Computed values

At the PBEsol level, HgZnS$_2$ [R$\bar{3}$m, rhombohedral] shows an electronic DOS in a window of about ±0.2 eV centered on the Fermi energy of 0.306 states/eV per atom and an average Fermi velocity of 4.232 10⁵ m/s. According to PBE+U, BaYMn$_2$O$_6$ [C2/m, monoclinic] has a cell parameter a of 7.966 Å, a cell length b of 7.753 Å, a lattice parameter c of 7.815 Å and a conventional unit cell angle β of 90.40 deg. At the PBE level, NbRh [Pmma, orthorhombic] (shear strain of +4.5% between the [010] and [100] directions) shows an electronic DOS in a window of about ±0.2 eV centered on the Fermi energy of 1.020 states/eV per atom and an average Fermi velocity of 3.932 10⁵ m/s. At the rev-vdW-DF2 level, SiSeI$_2$ [C2/m, monoclinic] shows an electronic DOS in a window of about ±0.2 eV centered on the Fermi energy of 0.421 states/eV per atom. According to PBE, BaSrHfTiO$_6$ [Cm, monoclinic] (under uniaxial strain of -2% in the [001] direction) (remark: doubtful: the reference from which the result counts may be unsound) has an elastic strain energy of 4.408 meV per atom. At the rev-vdW-DF2 level, PbSiP$_2$ [R3m, rhombohedral] shows a cell parameter a of 3.765 Å, a lattice parameter c of 25.74 Å, a crystallographic density D$_x$ of 4.685 g/cm^3, an average nearest-neighbor distance of 2.358 Å, a shortest center-to-vertex distance in the Si coordination polyhedron of 2.210 Å and a longest Si bond length in the first coordination shell of 2.367 Å. According to MACE-MPA-0 (machine-learned potential), NbMo [Cmmm, orthorhombic] (at a pressure of 4 GPa) has a volume per atom of 16.5 Å³ per atom. At the AM05 level, zinc-blende AlP [F-43m] shows a bulk elastic modulus of 85 GPa. Experimentally, it has a bulk modulus of 95 GPa. According to MACE-MPA-0 (machine-learned potential), mercury(II) oxide [R3m, rhombohedral] has a Poisson's ratio ν$_H$ in the Hill approximation of 0.469, a longitudinal wave velocity of the polycrystalline aggregate of 3.038 km/s, a speed of sound (shear waves, polycrystal) of 0.739 km/s and a Debye temperature derived from elastic moduli of 94.64 K. At the PET-MAD-S 1.6 (machine-learned potential) level, cubic LAO [Pm$\bar{3}$m, cubic] (shear strain of +2.25% between the [001] and [110] directions) shows a lowest zone-center optical phonon frequency (negative if imaginary) of 141.4 cm^-1. According to PBE, TaAg$_3$ [Pm$\bar{3}$m, cubic] (using the TaIr$_3$ cell parameters) has an electronic DOS in a window of about ±0.2 eV centered on the Fermi energy of 1.629 states/eV per atom and an average Fermi velocity of 2.229 10⁵ m/s. According to PBEsol, tricobalt tetrasulfide [Fd$\bar{3}$m, cubic] (+2.25% isotropic strain within the (001) plane) (remark: without LO-TO splitting) has a highest phonon wavenumber at q = 0 (without LO–TO splitting) of 418 cm^-1. Experiment gives Co3S4 (cubic thiospinel, Fd-3m) a highest zone-centre phonon of 389 cm⁻¹ (film, Raman spectroscopy). According to LDA, ZrHf$_3$O$_8$ [C2/m, monoclinic] (at a pressure of 6 GPa) has a volume per atom of 11.9 Å³ per atom. At the MS2 level, a freestanding sheet of bismuth sulfide bromide shows an electron affinity (EA) of 5.01 eV. At the GW (G0W0 from LDA) level, RbAu3Se2 [P-3m1] shows a computed smallest valence-to-conduction band gap at the same k-point of 2.756 eV. According to PET-OMat-S (machine-learned potential), CuAu-ordered copper indium diselenide (-2% isotropic strain within the (001) plane) has an elastic strain energy of 3.922 meV per atom and an avg. in-plane stress (+ = tension) of -1.248 GPa. At the PET-MAD-S 1.6 (machine-learned potential) level, Al4C2Ge [R3m] (remark: without LO-TO splitting) shows a highest phonon wavenumber at q = 0 (without LO–TO splitting) of 831 cm^-1. At the PBEsol level, cubic magnesium germanide (using the Mg$_2$Si cell parameters) (remark: doubtful: the gap is so narrow that the bands may be crossed or inverted) shows a computed E$_g$ of 0.07 eV. Measurements on unstrained Mg2Ge (Fm-3m) find a band gap of 0.57 eV. According to PET-OMAD-S (machine-learned potential), Ni$_6$BSi$_2$ [P$\bar{6}$2m, hexagonal] (+1.6% isotropic strain within the (10$\bar{1}$0) plane) has a volume per atom of 10.1 Å³ per atom. Measurements on unstrained Ni6BSi2 (P-62m) find a volume of 10.38 Å³/atom (diffraction). According to WC, Na$_4$MgAu [I422, tetragonal] has an electronic DOS in a window of about ±0.2 eV centered on the Fermi energy of 0.389 states/eV per atom. According to PBE, wurtzite silicon carbide (at a pressure of 5 GPa) has a cell parameter a of 3.069 Å, a lattice parameter c of 5.036 Å, a crystallographic density D$_x$ of 3.242 g/cm^3, an average nearest-neighbor distance of 1.879 Å, a shortest center-to-vertex distance in the Si coordination polyhedron of 1.879 Å and a longest Si bond length in the first coordination shell of 1.892 Å. Measurements on SiC (2H wurtzite, P63mc) at ambient pressure find a density of 3.2 g/cm³ (single crystal, X-ray density, X-ray diffraction). Measurements on SiC (α, wurtzite, P63mc) at ambient pressure find a = 3.081, c = 5.039 Å. According to PBE, Ge$_5$SiN$_8$ [Pm, monoclinic] (shear strain of +1.2% between the [010] and [001] directions) has an average nearest-neighbor distance of 1.819 Å, a shortest center-to-vertex distance in the Si coordination polyhedron of 1.748 Å and a longest Si bond length in the first coordination shell of 1.795 Å. At the HSE06 level, Gd$_2$GaAlO$_6$ [R3, rhombohedral] shows a largest atomic spin magnetic moment of 6.848 μ_B. According to mBJ, ScAl3O6 [Cm] (+3.6% biaxial strain in the (100) plane, other dimensions held) (remark: doubtful) has a harmonic mean of the directional hole effective masses of 4.195 mₑ. According to PBEsol, TiV$_2$NbO$_8$ [Cmmm, orthorhombic] (-1.2% isotropic strain within the (100) plane) has a magnetic moment of 0.25 μB/atom. According to WC, Ga$_2$AlAs$_2$Sb [P3m1, trigonal] (remark: doubtful: it includes the strain energy of another functional's geometry) has an enthalpy of formation of -0.25 eV per atom. At the PBEsol level, cadmium germanium arsenide [Aem2, orthorhombic] shows a volume per atom of 25.2 Å³ per atom. At the PBE level, CdZnS2 [P3m1] (-1% biaxial strain in the (11-20) plane) shows a volume per atom of 23.1 Å³ per atom. According to PET-OMat-S (machine-learned potential), galena (lead(II) sulfide) (under uniaxial strain of +1.2% in the [001] direction) has a lowest zone-center optical phonon frequency (negative if imaginary) of -28.51 cm^-1. According to LDA, LaTi$_2$ScO$_6$ [Cm, monoclinic] has an electronic DOS in a window of about ±0.2 eV centered on the Fermi energy of 0.370 states/eV per atom. At the PBEsol level, L12 Ni$_3$Pt [Pm$\bar{3}$m, cubic] shows an electronic DOS in a window of about ±0.2 eV centered on the Fermi energy of 1.628 states/eV per atom, an average Fermi velocity of 2.543 10⁵ m/s, a spin polarization P close to the Fermi level of -61.38 %, a G$_H$ of 102.1 GPa, a Young's modulus (Voigt–Reuss–Hill average) of 267.6 GPa and a second-order elastic constant C$_{11}$ of 319.5 GPa. According to PBE, FeCo [Pm-3m] (on the lattice of TiCo) has a Poisson's ratio ν$_H$ in the Hill approximation of 0.226, a longitudinal wave velocity of the polycrystalline aggregate of 4.891 km/s, a speed of sound (shear waves, polycrystal) of 2.910 km/s and a Debye temperature derived from elastic moduli of 405.4 K.